zirconium disulfide (ZrS2) (Fd-3m, cubic) | DFT-PBEsol | shear modulus (VRH average): 28.53 GPa | Young's modulus (Voigt–Reuss–Hill average): 69.82 GPa | stiffness matrix element C11: 68.65 GPa | stiffness matrix element C12: 28.82 GPa | stiffness matrix element C44: 36.30 GPa | isotropic Poisson ratio (VRH): 0.224
Pd4Ru4SbAs3 (P-43m, cubic) | PET-OMAD-S (machine-learned potential) | shear modulus (VRH average): 58.87 GPa | Young's modulus (Voigt–Reuss–Hill average): 159.4 GPa | Γ-point frequency of the computational cell's topmost phonon branch: 266.6 cm^-1 | ΔE_mix vs. F-43m RuPdSb and F-43m RuPdAs: 7.375 meV atom⁻¹ | isotropic Poisson ratio (VRH): 0.354 | longitudinal sound speed in the polycrystalline material: 5.102 km/s
Au2RbCsO2 (Immm, orthorhombic) | MACE-MPA-0 (machine-learned potential) | shear modulus (VRH average): 9.91 GPa | Young's modulus (Voigt–Reuss–Hill average): 26.20 GPa | Γ-point frequency of the computational cell's topmost phonon branch: 488.6 cm^-1 | ΔE_mix vs. I4/mmm RbAuO and I4/mmm CsAuO: 5.024 meV atom⁻¹ | isotropic Poisson ratio (VRH): 0.322 | longitudinal sound speed in the polycrystalline material: 2.389 km/s
chalcopyrite copper indium diselenide (I-42d, tetragonal) | DFT (r2SCAN) | shear modulus (VRH average): 23.40 GPa | Young's modulus (Voigt–Reuss–Hill average): 62.29 GPa | stiffness matrix element C11: 79.67 GPa | stiffness matrix element C12: 52.02 GPa | stiffness matrix element C13: 52.31 GPa | stiffness matrix element C33: 80.59 GPa [experimental value: shear modulus 21.81 GPa (polycrystal, 295 K, from pulse-echo speeds of sound), Young's modulus 68.8 GPa (chalcopyrite, ultrasound)]
AgPt5 (Cmmm, orthorhombic) | PET-OMAD-S (machine-learned potential) | shear modulus (VRH average): 59.74 GPa | Young's modulus (Voigt–Reuss–Hill average): 165.2 GPa | isotropic Poisson ratio (VRH): 0.382 | longitudinal sound speed in the polycrystalline material: 3.982 km/s | polycrystalline transverse sound velocity: 1.739 km/s | θD from elastic constants: 236.1 K
PbNb4Ta4 (Imm2, orthorhombic) | SevenNet-0 (machine-learned potential) | shear modulus (VRH average): 19.17 GPa | Young's modulus (Voigt–Reuss–Hill average): 55.24 GPa | Γ-point frequency of the computational cell's topmost phonon branch: 168.9 cm^-1 | ΔE_mix vs. I4/mmm Nb8Pb and I4/mmm Ta8Pb: -14.30 meV atom⁻¹ | isotropic Poisson ratio (VRH): 0.441 | longitudinal sound speed in the polycrystalline material: 3.763 km/s
Zn2Mg2Te3Se (Pm, monoclinic) | PET-OMat-S+D3(BJ) (machine-learned potential) | shear modulus (VRH average): 15.93 GPa | Young's modulus (Voigt–Reuss–Hill average): 42.73 GPa | Γ-point frequency of the computational cell's topmost phonon branch: 297.1 cm^-1 | ΔE_mix vs. Pm MgZnTe2 and Pm MgZnSe2: 4.477 meV atom⁻¹ | isotropic Poisson ratio (VRH): 0.342 | longitudinal sound speed in the polycrystalline material: 3.792 km/s
ReCrPb2O6 (Fm-3m, cubic) | MACE-MPA-0 (machine-learned potential) | shear modulus (VRH average): 54.36 GPa | Young's modulus (Voigt–Reuss–Hill average): 143.7 GPa | stiffness matrix element C11: 197.5 GPa | stiffness matrix element C12: 102.5 GPa | stiffness matrix element C44: 59.48 GPa | Γ-point frequency of the computational cell's topmost phonon branch: 649.8 cm^-1